Computed values

Q: What does DFT (r2SCAN) give for MnFe<sub>6</sub>Ga<sub>6</sub> (space group Immm, no. 71)?
A: The maximum local moment m<sub>max</sub> is 3.86 Bohr magnetons, the volume magnetization μ<sub>0M</sub> is 1.11 T, the magnitude of the spin polarization at the Fermi level is 37 % and the energy by which FM order is favored over the best competing order is 54 meV per magnetic atom.

Q: What does DFT (r2SCAN) give for Ba3Ta5ReO9(PO4)6 (space group P1)?
A: The calculated density is 5.57 g/cc and the energy of cohesion is 6.33 eV atom⁻¹.

Task: estimate the r2SCANh result for Ca<sub>24</sub>Sn<sub>3</sub>XeO<sub>32</sub> (space group P4/mmm, no. 123).
Answer: E<sub>f</sub> -2.78 eV atom⁻¹

Task: estimate the r2SCAN+rVV10 result for CsLi<sub>10</sub>MgGeSb<sub>3</sub>S<sub>16</sub> (space group P-1, no. 2).
Answer: K<sub>0</sub> 28 GPa

Task: estimate the DFT (r2SCAN) result for KMn<sub>7</sub>Pt<sub>24</sub> (space group Pm-3m, no. 221).
Answer: calculated density 17.38 g/cc, energy relative to competing phases 92 meV/atom, energy of cohesion 5.38 eV atom⁻¹ and N(E<sub>F</sub>) 0.80 per eV per atom

Q: What does r2SCAN+rVV10 give for chalcopyrite InGaSb<sub>2</sub>?
A: The calculated density is 5.66 g/cc, the energy relative to competing phases is 5 meV/atom and the energy of cohesion is 3.02 eV atom⁻¹.

Q: What does r2SCAN+rVV10 give for Mg<sub>8</sub>InBi<sub>6</sub> (space group R-3, no. 148)?
A: The K<sub>0</sub> is 41 GPa.

Q: What does DFT (r2SCAN) give for a neutral Hg vacancy in Zr4AgHg3 (space group I4/mmm) (Hg-rich)?
A: The energy of formation is 2.07 eV.

Q: What does DFT-PBEsol give for Ba<sub>3</sub>Sc<sub>2</sub>Cu<sub>6</sub>In<sub>2</sub>O<sub>5</sub> (space group Pmm2, no. 25)?
A: The calculated density is 6.52 g/cc, the energy relative to competing phases is 77 meV/atom and the N(E<sub>F</sub>) is 0.21 per eV per atom.

Task: estimate the HSE06 (on a learned potential's structures, which DFT didn't relax again where its forces were small, with any size correction from that potential's own relaxations, and in HSE06's lattice) result for monoclinic vanadium(III) oxide (ion: Li, by: interstitial, directions: 1).
Answer: HSE06 diffusion barrier for interstitial lithium along the most favourable path 1.92 eV

Task: estimate the DFT (r2SCAN) result for the Re<sub>25</sub>Cd<sub>4</sub>(1 0 0) surface (space group I-43m, no. 217).
Answer: work function Φ 4.63 eV

Measurements on PtTe2 (P-3m1) find a formation enthalpy of -81 kJ/mol (powder, 298.15 K, calorimetry).
Task: estimate the r2SCAN+D4 result for platinum ditelluride (space group P-3m1, no. 164).
Answer: E<sub>f</sub> -0.43 eV atom⁻¹

In the lab, V2O5 (Pmmn) shows a smallest direct gap of 2.3 eV (powder, diffuse reflectance).
Task: estimate the hybrid DFT (HSE06) result for beta-vanadium(V) oxide.
Answer: calculated direct band gap 3.21 eV

Task: estimate the r2SCAN+rVV10 result for the Ba<sub>2</sub>La<sub>3</sub>Pd<sub>9</sub>P<sub>7</sub>(10-10) surface (space group P-6, no. 174).
Answer: γ<sub>surf</sub> 1.07 J/m²

Q: What does DFT (r2SCAN) give for CuGa5S8 (space group P-4)?
A: The E<sub>f</sub> is -0.78 eV atom⁻¹.

Q: What does DFT (r2SCAN) give for the CuHgTeBr(0 0 1) surface (space group Pmma, no. 51)?
A: The valence band maximum below the vacuum level is 5.59 eV.

Task: estimate the r2SCAN+rVV10 result for LiIn<sub>5</sub>Se<sub>8</sub> (space group Pmma, no. 51).
Answer: calculated density 5.56 g/cc and energy of cohesion 3.39 eV atom⁻¹

Task: estimate the r2SCAN+rVV10 result for Cs<sub>2</sub>Au (space group R-3m, no. 166).
Answer: volume 64.5 Å³ per atom

Q: What does DFT (r2SCAN) give for Na<sub>2</sub>BaTe<sub>2</sub> (space group P-3m1, no. 164)?
A: The E<sub>f</sub> is -1.52 eV atom⁻¹.

Task: estimate the hybrid DFT (HSE06) result for Bi2Zn2Sb4Te4Se2S5 (space group P-3m1).
Answer: calculated direct band gap 0.81 eV and calculated E<sub>g</sub>^SOC 0.36 eV

Task: estimate the DFT (r2SCAN) result for TiTaRu2 (space group Fm-3m).
Answer: E<sub>f</sub> -0.61 eV atom⁻¹

Task: estimate the DD-RSH-CAM with spin-orbit coupling result for sodium lanthanum titanate (space group Pmn2<sub>1</sub>, no. 31).
Answer: calculated E<sub>g</sub>^dir − E<sub>g</sub> (DD-RSH-CAM) 0.07 eV

Q: What does DFT (r2SCAN) give for CoNiSi (space group Pnma, no. 62)?
A: The net magnetic moment μ is 0.21 μ_B/atom.

Q: What does DFT (r2SCAN) give for Ir<sub>5</sub>Si<sub>3</sub> (space group P6<sub>3</sub>/mmc, no. 194)?
A: The calculated density is 15.23 g/cc, the energy relative to competing phases is 92 meV/atom, the energy of cohesion is 6.75 eV atom⁻¹ and the N(E<sub>F</sub>) is 0.42 per eV per atom.

Task: estimate the DFT (r2SCAN) result for the Na<sub>18</sub>Ca<sub>2</sub>Mg<sub>20</sub>RhBi<sub>19</sub>(0 0 1) surface (space group P4, no. 75).
Answer: molecular CH<sub>4</sub> adsorption energy (DFT, r2SCAN) -0.10 eV

Task: estimate the DFT (r2SCAN) result for CuZnPS4 (space group I-4).
Answer: net magnetic moment μ 0.00 μ_B/atom

Q: What does DFT (r2SCAN) give for Na6Sn2(BO3)4(SO4) (space group Fd-3)?
A: The E<sub>f</sub> is -2.21 eV atom⁻¹.

Q: What does DFT (r2SCAN) give for Ba<sub>3</sub>NiO<sub>4</sub> (space group R-3c, no. 167)?
A: The calculated density is 6.02 g/cc, the energy relative to competing phases is 40 meV/atom and the energy of cohesion is 5.14 eV atom⁻¹.

Experiment gives Gd3Al5O12 (Ia-3d) a density of 5.97 g/cm³ (garnet, theoretical (X-ray) density).
Q: What does r2SCAN+rVV10 give for GdAG garnet?
A: The calculated density is 6.02 g/cc, the energy relative to competing phases is 7 meV/atom and the energy of cohesion is 6.87 eV atom⁻¹.

Task: estimate the DFT (r2SCAN) result for LiCu<sub>3</sub>MgSi<sub>2</sub>S<sub>7</sub> (space group Cc, no. 9).
Answer: G-modulus 28 GPa and elastic modulus 75 GPa

Q: What does hybrid DFT (HSE06) give for LiHf<sub>2</sub>N<sub>3</sub> (space group C2/m, no. 12)?
A: The calculated direct band gap is 1.92 eV and the calculated E<sub>g</sub>^SOC is 1.50 eV.

Q: What does r2SCAN+rVV10 give for Hf3GaGe3SiTe (space group I-4m2)?
A: The K<sub>0</sub> is 72 GPa.